crystal  space group  case  theory  remark  result  observed
monoclinic Zn2HgCd3Te6  Pm  -  HSE06  -  calculated largest E_g near the Fermi energy 1.266 eV; calculated ε(lowest unoccupied) − ε(highest occupied) 1.266 eV  -
ZnHfN2  I-42d  -  SCAN0  -  calculated largest E_g near the Fermi energy 4.245 eV; calculated ε(lowest unoccupied) − ε(highest occupied) 4.245 eV  -
rhombohedral InGaZnO4 (IGZO)  R3m  Ga-site Se (SeGa), site fraction 1/4  DD-r2SCANH  -  calculated largest E_g near the Fermi energy 2.546 eV; calculated ε(lowest unoccupied) − ε(highest occupied) 2.546 eV; net spin magnetisation per cell 1 Bohr magnetons; highest spin moment of any atom 0.456 Bohr magnetons  undoped InGaZnO4 (R-3m): band gap = 3.5 eV (single crystal)
monoclinic Ga5InP6  Pm  -  PBE0  -  calculated largest E_g near the Fermi energy 2.917 eV; calculated ε(lowest unoccupied) − ε(highest occupied) 2.917 eV  -
ZrS3  P21/m  C substituting for S (site 1 of 3), 1 in 24  HSEsol  -  calculated largest E_g near the Fermi energy 1.591 eV; calculated ε(lowest unoccupied) − ε(highest occupied) 1.591 eV  undoped ZrS3 (monoclinic, P21/m): optical gap = 2.17 eV (single crystal, optical transmission)
RbBC4N4  I41/a  -  HSE06  -  calculated largest E_g near the Fermi energy 7.870 eV; calculated ε(lowest unoccupied) − ε(highest occupied) 7.870 eV  -
monoclinic Lu3Y2LaO9  Cm  -  HSE06  -  calculated largest E_g near the Fermi energy 5.253 eV; calculated ε(lowest unoccupied) − ε(highest occupied) 5.253 eV  -
monoclinic ordered GaP0.25As0.75  Pm  -  GW (G0W0 from PBEsol)  -  calculated largest E_g near the Fermi energy 1.570 eV; calculated ε(lowest unoccupied) − ε(highest occupied) 1.570 eV  GaP0.25As0.75 (alloy, F-43m): band gap = 1.72 eV (film, photoluminescence)
orthorhombic Al4BaS7  Pmn21  S-site Se (SeS) (site 3 of 4), site fraction 1/14  PBEsol  -  calculated largest E_g near the Fermi energy 2.704 eV; calculated ε(lowest unoccupied) − ε(highest occupied) 2.704 eV  -
Ga2Al2P3Sb  Pm  -  HSE06  -  calculated largest E_g near the Fermi energy 1.136 eV; calculated ε(lowest unoccupied) − ε(highest occupied) 1.136 eV  -
Cd3ZnS2Se2  Cmm2  neutral Cd vacancy (site 1 of 2), 32-atom cell  HSE06  -  calculated largest E_g near the Fermi energy 1.884 eV; calculated ε(lowest unoccupied) − ε(highest occupied) 0.000 eV  -
triclinic GaBiSe3  P-1  neutral F interstitial defect (F_i), supercell of 30 atoms  HSE06  -  calculated largest E_g near the Fermi energy 1.125 eV; calculated ε(lowest unoccupied) − ε(highest occupied) 0.000 eV  -
tetragonal TaSr7O8  I4/mmm  distant dopant pair  WC  -  calculated largest E_g near the Fermi energy 2.014 eV; calculated ε(lowest unoccupied) − ε(highest occupied) 0.000 eV  -
8H-zinc sulfide  P63mc  S-site Bi (BiS) (site 1 of 4), site fraction 1/32  HSE06  doubtful  calculated largest E_g near the Fermi energy 1.419 eV; net spin magnetisation per cell 0.000 Bohr magnetons; highest spin moment of any atom 0.000 Bohr magnetons  undoped ZnS (8H, P63mc): band gap = 3.83 eV
In8P5As3  Cm  -  N12-SX  -  calculated largest E_g near the Fermi energy 1.135 eV; calculated ε(lowest unoccupied) − ε(highest occupied) 1.135 eV  -
InAlAsSb  Pmn21  -  PBEsol+D3(BJ)  -  calculated largest E_g near the Fermi energy 0.290 eV; calculated ε(lowest unoccupied) − ε(highest occupied) 0.290 eV  -
rhombohedral LaCoO3 (lanthanum cobaltite)  R-3c  -  r2SCAN+SOC  -  calculated largest E_g near the Fermi energy 0.496 eV; calculated ε(lowest unoccupied) − ε(highest occupied) 0.496 eV  band gap = 0.3 eV
WSSe  -  Sb substituting for W (next to 4 S and 2 Se) in a sheet, 25% Sb  HSE06  -  calculated largest E_g near the Fermi energy 0.401 eV; calculated ε(lowest unoccupied) − ε(highest occupied) 0.000 eV  -
monoclinic Rb2SiS3  C2/m  S-site Se (SeS) (site 1 of 3), 4.17% Se doping  r2SCAN+rVV10  -  calculated largest E_g near the Fermi energy 3.113 eV; calculated ε(lowest unoccupied) − ε(highest occupied) 3.113 eV  -
monoclinic Al2Ga4P3As3  Pm  neutral antisite P on the As sublattice (PAs) (site 2 of 3), supercell of 24 atoms  r2SCAN+D3(BJ)  -  calculated largest E_g near the Fermi energy 1.649 eV; calculated ε(lowest unoccupied) − ε(highest occupied) 1.649 eV  -
triclinic Bi4MgO8  P-1  O-site F (FO) (next to 3 Bi), site fraction 1/16  HSE06  doubtful  calculated largest E_g near the Fermi energy 0.800 eV  -
Ga2Mg2S2Se3  -  S-site Cl (ClS) in a sheet, 12.5% Cl doping  HSE06  doubtful: the k-mesh, or the interpolation on it, may be too coarse  calculated largest E_g near the Fermi energy 0.934 eV  -
LaAgGeTe3  P21/m  -  DD-RSH-CAM  -  calculated largest E_g near the Fermi energy 1.407 eV; calculated ε(lowest unoccupied) − ε(highest occupied) 1.407 eV  -
orthorhombic TiAl4GeO10  Amm2  O-site Se (SeO) (next to 2 Al and 1 Ti), site fraction 1/30  HSE06  -  calculated largest E_g near the Fermi energy 3.401 eV; calculated ε(lowest unoccupied) − ε(highest occupied) 3.401 eV  -
wurtzite-stannite copper zinc silicon selenide  -  Si-site Nb (NbSi), site fraction 1/4  vdW-DF2  doubtful  calculated largest E_g near the Fermi energy 0.560 eV  undoped Cu2ZnSiSe4 (orthorhombic, wurtzite-derived, Pmn21): band gap = 2.2 eV
monoclinic Sc2GeO5  C2/c  -  HISS  -  calculated largest E_g near the Fermi energy 7.225 eV; calculated ε(lowest unoccupied) − ε(highest occupied) 7.225 eV  -
monoclinic Sn3O4 (tritin tetroxide)  P21/c  Sn-site Zr (ZrSn) (6-fold site), 16.7% Zr doping  LDA  -  calculated largest E_g near the Fermi energy 1.844 eV; calculated ε(lowest unoccupied) − ε(highest occupied) 1.844 eV  Sn3O4 (P21/c): band gap = 2.61 eV (nanostructure, diffuse reflectance)
triclinic TiN3Cl3  P-1  -  MN15  -  calculated largest E_g near the Fermi energy 5.293 eV; calculated ε(lowest unoccupied) − ε(highest occupied) 5.293 eV  -
Cs5Nb2S4Cl9  Immm  I substituting for Cl (site 2 of 3), 1 in 18  r2SCANh  -  calculated largest E_g near the Fermi energy 2.728 eV; calculated ε(lowest unoccupied) − ε(highest occupied) 2.728 eV  -
orthorhombic AlNaP2S6  Fdd2  neutral Al monovacancy (VAl), supercell of 40 atoms  HSE06  -  calculated largest E_g near the Fermi energy 1.859 eV; calculated ε(lowest unoccupied) − ε(highest occupied) 0.842 eV; net spin magnetisation per cell 1 Bohr magnetons; highest spin moment of any atom 0.191 Bohr magnetons  -
monoclinic PbTiO3 (lead titanate)  P21/m  -  TPSSh  -  calculated largest E_g near the Fermi energy 3.888 eV; calculated ε(lowest unoccupied) − ε(highest occupied) 3.888 eV  -
monoclinic MgB7 (magnesium heptaboride)  C2/m  B-site Pb (PbB) (site 2 of 5), site fraction 1/56  HSE06  -  calculated largest E_g near the Fermi energy 1.632 eV; calculated ε(lowest unoccupied) − ε(highest occupied) 0.000 eV  undoped MgB7 (Imma): band gap = 1.9 eV (single crystal, UV-vis spectroscopy)